MgTlF₃ fluoroperovskite, at a pressure of 8 GPa; HSE06+BSE; BSE refractive index at 589 nm: 2.040
La₃O₂S (space group P3̄m1, #164); HSE06 hybrid DFT; electronic density of states near the Fermi level (within about 0.2 eV): 0.320 states/eV per atom
Ag₂BiGaO₄ (space group P3̄m1, #164); MACE-MPA-0 (machine-learned potential); bulk modulus B0: 96 GPa
InSc2Hf (space group P4/mmm); rVV10; electronic density of states near the Fermi level (within about 0.2 eV): 0.993 states/eV per atom; average Fermi velocity: 3.085 10⁵ m/s
PdTe2 (space group P-3m1), +2% uniaxial strain along [11-20], other dimensions held; SevenNet-l3i5 (machine-learned potential); E_strained − E_unstrained: 2.502 meV atom⁻¹; uniaxial stress (tension positive): 1.536 GPa
Sr3Bi2Se6 (space group R-3m); MACE-MPA-0+D3(BJ) (machine-learned potential) (remark: without LO-TO splitting); maximum zone-center phonon frequency (no LO-TO splitting): 196 cm⁻¹
rhombohedral La2MnNiO6 (space group R-3); r2SCAN meta-GGA; atomic volume: 11.5 Å3/atom
In2Ga4P3Bi3 (space group P3m1); r2SCAN meta-GGA; lowest optical phonon frequency at Γ (imaginary shown as negative): 20.31 cm⁻¹
stannite-type Ag₂ZnSnS₄; DFT (PBEsol); ΔHf: -0.39 eV per atom
LaGaTeSe (space group Pmc2₁, #26); DFT (PBEsol) (remark: doubtful: the gap is so narrow that the bands may be inverted); hole eff. mass (directional harmonic avg.): 0.229 m_e
InZn₃GaSe₆ (space group R3m, #160); HSE06+D3(BJ); ΔHf: -0.69 eV per atom
YZrCu2In2 (space group P-6m2); DFT-LDA; atomic volume: 19.2 Å3/atom
MgHfIrZn (space group F4̄3m, #216); r2SCAN+rVV10; electronic density of states near the Fermi level (within about 0.2 eV): 0.508 states/eV per atom; average Fermi velocity: 5.227 10⁵ m/s
KGdTe₂ (space group R3̄m, #166), ε_[0001] = -0.8%, uniaxial; HSE06 hybrid DFT; calculated band-gap energy: 1.76 eV
NaIn₃P₂Se₂ (space group P4̄m2, #115); HSE06 hybrid DFT; calculated band-gap energy: 1.58 eV
ZnO, ε_[11̄00] = +1%, uniaxial; rigid-ion Morse (force field); atomic volume: 11.6 Å3/atom [observed: unstrained ZnO (P63mc): volume = 11.90 Å³/atom (298 K, diffraction)]